Simulation summary

Formula	Symmetry	Case	Method	Remark	E_form [eV atom⁻¹]	expt.
Hg3ZnS4	P-43m	-	MS1	-	-0.3	-
Ag2ZnSiS2TeSe	Cm	-	rVV10	doubtful: it includes the strain energy of another functional's geometry	-0.3	-
La2ScInO	P4/mmm	-	optB88-vdW	-	-1.5	-
CaAgMgSi2	I-4m2	-	rev-vdW-DF2	-	-0.4	-
ZnTiF6	Fm-3m	-	r2SCAN	-	-3.3	-
Hf3NbPd8	Immm	-	LDA	doubtful: it includes the strain energy of another functional's geometry	-0.7	-
Cd6S5Se	P31m	-	PET-OMat-S (machine-learned potential)	-	-0.6	-
BaAu2P2	P21/m	-	r2SCAN	-	-0.6	-
Ti3In2Al	P4/mmm	-	rev-vdW-DF2	doubtful: it includes the strain energy of another functional's geometry	-0.2	-
Y6Sb3Te2Se	C2/m	-	PBEsol	-	-1.4	-
TlCu3SeS	C2/m	-	PET-OMat-S (machine-learned potential)	-	-0.2	-
MgZrIrAl	F-43m	-	BLYP	-	-0.7	-
Y2ZnAl	P4/mmm	-	r2SCAN	-	-0.4	-
Ga4P3N	R3m	-	r2SCAN	-	-0.4	-
Ca3In2Ga	Cmmm	-	HSE06	-	-0.5	-
Zr4CuGa	I422	-	PET-OMAD-S (machine-learned potential)	-	-0.3	-
LaZnGaAl2	Imm2	-	HSE06	doubtful: it includes the strain energy of another functional's geometry	-0.5	-
Ta2NbSnS8	Pmm2	-	r2SCAN+rVV10	-	-1.0	-
Mg2AuAg	Fm-3m	I4/mmm before relaxation	RPA@r2SCAN	-	-0.4	-
Na2ScInBr6	R3	-	r2SCAN+SOC	-	-1.7	-
Ca2SnTe3	P-3m1	-	LDA	doubtful: it includes the strain energy of another functional's geometry	-1.2	-
HgCl2	P3m1	-	LDA	-	-0.8	HgCl2 (orthorhombic, Pnma): formation enthalpy = -224.3 kJ/mol
zircon-type LuPO4	-	-	vdW-DF	-	-3.0	formation enthalpy = -1956 kJ/mol (powder, 298.15 K, oxide-melt solution calorimetry)
MgHgSn2As2P2	C2	-	LDA	-	-0.1	-